DFT-r2SCAN predicts that Ga4Al2As3Sb3 (P3m1) (-1.5% biaxial strain in the (0001) plane) has a volume of 25.3 Å3/atom. rVV10 gives C6H5BrN2 (P-1) a volume of 12.1 Å3/atom. EAM (force field) predicts that AuFe4Ta (F-43m, No. 216) has a volume of 13.1 Å3/atom. PET-OMAD-S (machine-learned potential) predicts that As2La2Pd (P63/mmc, No. 194) (+2% (0001) biaxial strain) has a volume of 24.8 Å3/atom. MACE-MPA-0 (machine-learned potential) predicts that GeHg2Te4 (I-4, No. 82) (-1% (100) biaxial strain) has a volume of 34.6 Å3/atom. DFT-PBEsol gives CoN (P63mc, No. 186) a volume of 9.3 Å3/atom. MS1 predicts that CrPt5 (P4/mmm, No. 123) (remark: doubtful) has a volume of 14.3 Å3/atom. DFT-PBEsol gives Fe3Co4Ga2 (P-3m1) a volume of 11.2 Å3/atom. CHGNet 0.3.0 (machine-learned potential) predicts that Cs2F6Re (P-3m1, No. 164) (+0.75% (0001) biaxial strain) has a volume of 20.5 Å3/atom. Experimentally, unstrained PbTiO3 (I4/m) has a volume of 14.65 Å³/atom (293 K, diffraction). DFT-PBEsol gives pre-perovskite PbTiO3 (I4/m) (-1.2% uniaxial strain along [001]) a volume of 14.5 Å3/atom. DFT-r2SCAN gives SSeSn6Te4 (Cm, No. 8) a volume of 31.1 Å3/atom. DFT-PBEsol gives InMgZr (P4/nmm, No. 129) a volume of 22.0 Å3/atom. DFT-PBEsol predicts that BeLi2Se4Sn (I-4, No. 82) (under an applied pressure of 1 GPa) has a volume of 22.2 Å3/atom. DFT-r2SCAN gives Ca2SnZn (Fm-3m, No. 225) a volume of 26.7 Å3/atom. DFT-PBEsol gives CuNi3Pt4 (P4/mmm, No. 123) (uniaxially strained by +3% along [001]) a volume of 13.1 Å3/atom. DFT-PBEsol predicts that CrHf3N6Zr2 (P2/m, No. 10) (uniaxially strained by -1% along [100]) has a volume of 11.0 Å3/atom. PET-MAD-S 1.6 (machine-learned potential) predicts that CoYZn4 (F-43m, No. 216) (under an applied pressure of 10 GPa) has a volume of 14.0 Å3/atom. MS-B86bl gives Al4AsGa2Sb5 (Pmm2, No. 25) a volume of 28.7 Å3/atom. LDA+U predicts that CuNiO2 (C2/m, No. 12) (parallel spin alignment) has a volume of 8.7 Å3/atom. Measurements on O3W (P21/c) find a volume of 13.22 Å³/atom (diffraction). DFT-PBEsol predicts that O3W (P6322, No. 182) has a volume of 11.9 Å3/atom. DFT-HSE06 gives Sn3Si (I-42d) a volume of 24.4 Å3/atom. SevenNet-l3i5 (machine-learned potential) predicts that Ni4Pd3Pt (I4/mmm, No. 139) (+3% (001) biaxial strain) has a volume of 13.5 Å3/atom. DFT-r2SCAN predicts that KLiSn4Cl10 (I422) (at 1.5 GPa) has a volume of 25.0 Å3/atom. DFT-PBEsol predicts that S8Ti7Zr (P-6m2, No. 187) has a volume of 14.7 Å3/atom. DFT-PBEsol gives Ag2HgGeSOTe2 (P1) a volume of 23.1 Å3/atom. DFT-PBEsol predicts that BiCu2F8Sr (P-1, No. 2) has a volume of 14.3 Å3/atom. DFT-PBEsol gives Ca4HgPb2 (R-3m) a volume of 31.1 Å3/atom. DFT-PBEsol gives BaS5Sr4 (I4/mmm, No. 139) a volume of 27.8 Å3/atom. As measured, CH4N2S (Pnma) at ambient pressure has a volume of 11.27 Å³/atom (diffraction). rVV10 predicts that thiourea (CH4N2S) (Pnma) (at 3 GPa) has a volume of 9.1 Å3/atom. DFT-r2SCAN predicts that AuBaP (I-4m2, No. 119) has a volume of 25.8 Å3/atom. PET-MAD-S 1.6 (machine-learned potential) predicts that PtTi5 (Cmmm, No. 65) (uniaxially strained by +3% along [010]) has a volume of 16.7 Å3/atom. DFT-PBEsol gives PdPtSi (P4/nmm, No. 129) a volume of 14.8 Å3/atom.